Task: estimate the vdW-DF-cx result for KI (Fm$\bar{3}$m).
Answer: lattice parameter a 7.056 angstrom
In the lab, it shows a = 7.066 Å (starting material, X-ray diffraction).

Task: estimate the r2SCAN result for BaV$_{2}$O$_{5}$(SeO$_{3}$) (Pnma).
Answer: lattice parameter a 14.051 angstrom, b-axis length 5.366 angstrom and unit-cell edge length c 9.020 angstrom
Measurements on it find a = 13.929, b = 5.379, c = 8.985 Å (296 K, diffraction, on the paper's own axes).